Benchmark for cubic Na3PSe4

### Lattice constant a
| source | value | notes |
|---|---|---|
| DFT-HSE06 | 7.325 Å | calculated |
| DFT-PBEsol | 7.237 Å | calculated |
| DFT-PBE | 7.385 Å | calculated |
| DFT-r2SCAN | 7.309 Å | calculated |
| measured | 7.309 Å | powder |